Rb3As5O9 (space group P31m) (on the lattice of Cs3As5O9) was studied in PBEsol (remark: doubtful), where its directional harmonic mean hole mass ⟨1/mh*⟩⁻¹ equals 1.954 mₑ.
RuPtPdNi (space group Pmmm) was studied in LAK, where its theoretical band-gap energy equals 0.00 eV.
Within PBE+U, Hg2NiNb2O8 (space group C2/c) is found to have a magnetization M of 0.15 μB/atom.
Within bond-order (force field), cadmoselite (CdSe) (+2% uniaxial strain along [0001], other dimensions held) (remark: without LO-TO splitting) is found to have a highest phonon wavenumber at q = 0 (without LO–TO splitting) of 222 cm⁻¹.
Within PBE, NbWO4 (space group Cmmm) (+3.6% biaxial strain in the (001) plane, other dimensions held) is found to have an electronic density of states near the Fermi level (within about 0.2 eV) of 0.531 states/eV per atom, an E_strained − E_unstrained of 54.25 meV per atom and a direction-averaged in-plane stress σip (positive for tension) of 18.86 GPa.
rutile MnF2 (space group P42/mnm) was studied in PBE+U, where its maximum local spin moment equals 4.693 Bohr magnetons. As measured, MnF2 (P42/mnm) has an ordered moment of 5 μB (rutile, for Mn).
SiWO5 (space group Pm) was studied in PBE, where its V/N equals 14.0 Å³/atom.
Within LDA, Cd2Zn3O5 (space group R3m) (remark: doubtful: it includes the strain energy of another functional's geometry) is found to have a formation energy per atom of -1.37 eV/atom.
MgCdZnS3 (space group P3m1) was studied in PBE, where its bulk elastic modulus equals 58 GPa.
Within r2SCAN, HfNbO4 (space group P21212) is found to have a density of 7.739 g/cc, an average distance from each atom to its closest neighbor of 1.995 angstrom, an a of 4.799 angstrom, a b of 5.252 angstrom, a unit cell dimension c of 5.711 angstrom and a mean bond length between the Nb site and its 6 nearest neighbours of 2.059 angstrom.
Within PBE, TaVN2 (space group Amm2) (+1.6% biaxial strain in the (001) plane, other dimensions held) is found to have a theoretical band-gap energy of 0.00 eV.
Within CHGNet 0.3.0 (machine-learned potential), Ba2FeWO6 (space group Fm-3m) is found to have a V/N of 14.2 Å³/atom. In the lab, Ba2FeWO6 (Fm-3m) shows a volume of 13.46 Å³/atom (diffraction).
wurtzite SiC (-0.5% uniaxial strain along [0001]) was studied in PBE, where its ⟨ε⊥⟩ equals 0.043 %.
Within SevenNet-l3i5 (machine-learned potential), Cs2HfS3 (space group P2_1/m) (-1.5% uniaxial strain along [001]) is found to have an E_strained − E_unstrained of 0.737 meV per atom and an applied uniaxial stress (σ > 0 for tension) of -0.509 GPa.
Within SevenNet-0+D3(BJ) (machine-learned potential), Na2TaNbO6 (space group R3) (+1.5% biaxial strain in the (0001) plane) is found to have a lowest zone-centre optic mode frequency (negative when imaginary) of 51.22 cm⁻¹.
Pb4Cd4S7Se (space group Cm) (+2.4% uniaxial strain along [001]) was studied in PBE0@PBE, where its theoretical lowest direct bandgap equals 3.072 eV.
Within PBEsol, AlIn3As4 (space group P-43m) is found to have an a of 5.973 angstrom, a density of 5.231 g/cc and an average distance from each atom to its closest neighbor of 2.535 angstrom.
Ge6SSe3Te2 (space group C2/m) (at 4.5 GPa) was studied in PBEsol, where its V/N equals 21.1 Å³/atom.
Within PBE, PbC (space group P63/mmc) is found to have a theoretical band-gap energy of 0.00 eV.
Al5P2As2Sb (space group I-4m2) was studied in PBE (remark: doubtful: it includes the strain energy of another functional's geometry), where its formation energy per atom equals -0.44 eV/atom.
CoNi2Si6 (space group P-3m1) (-2.4% uniaxial strain along [0001]) was studied in SevenNet-0 (machine-learned potential), where its E_strained − E_unstrained equals 2.470 meV per atom and its applied uniaxial stress (σ > 0 for tension) equals -2.495 GPa.
Within LAK, Zr3SiO8 (space group P2/m) is found to have a directional harmonic mean hole mass ⟨1/mh*⟩⁻¹ of 2.168 mₑ.
CsP4F13 (space group I-4) (-0.75% uniaxial strain along [001]) was studied in PBE, where its a equals 9.963 angstrom, its unit cell dimension c equals 6.837 angstrom, its density equals 2.465 g/cc, its average distance from each atom to its closest neighbor equals 1.756 angstrom, its shortest P–neighbor distance in the first coordination shell equals 1.610 angstrom and its longest P–X distance (X = first-shell neighbor) equals 1.647 angstrom.
LiC (space group Fm-3m) was studied in PBE (remark: doubtful: it includes the strain energy of another functional's geometry), where its E − E(Immm) equals 1982 meV per atom.
Ge2Si3 (space group C2/m) (+2% biaxial strain in the (001) plane, other dimensions held) was studied in HSE06@PBE, where its theoretical band-gap energy equals 0.92 eV.
Within r2SCAN, ZrTe2 (space group Cmce) is found to have an electronic density of states near the Fermi level (within about 0.4 eV) of 0.229 states/eV per atom.
Within PET-OMat-S (machine-learned potential), Ta4Co7Ag (space group C2/m) is found to have a Hill shear modulus of 98.38 GPa, a Young's modulus E in the Hill approximation of 254.0 GPa, a Hill-averaged Poisson ratio of 0.291, a speed of sound (longitudinal, polycrystalline) of 5.076 km s⁻¹, a transverse elastic wave velocity in the polycrystal of 2.756 km s⁻¹ and a Debye characteristic temperature from elastic data of 386.5 K.
B2 ScAl (space group Pm-3m) (+1.2% biaxial strain in the (001) plane) was studied in PET-OMAD-S (machine-learned potential), where its V/N equals 18.8 Å³/atom.
BaCaTi2O6 (space group Imm2) (+2% biaxial strain in the (100) plane) was studied in PBEsol, where its longest O–X distance (X = first-shell neighbor) equals 2.023 angstrom and its lattice strain perpendicular to the (100) planes equals -0.873 %.
BaAl2ZrO6 (space group P4/mmm) was studied in r2SCAN, where its V/N equals 10.5 Å³/atom.
Ni4TiZrSi4 (space group Cmmm) was studied in PBEsol, where its formation energy per atom equals -0.80 eV/atom.
MgTiO3 (space group P4mm) was studied in HSE06, where its theoretical lowest direct bandgap equals 4.901 eV. When MgTiO3 (R-3) is measured, the band gap is 3.7 eV (298 K).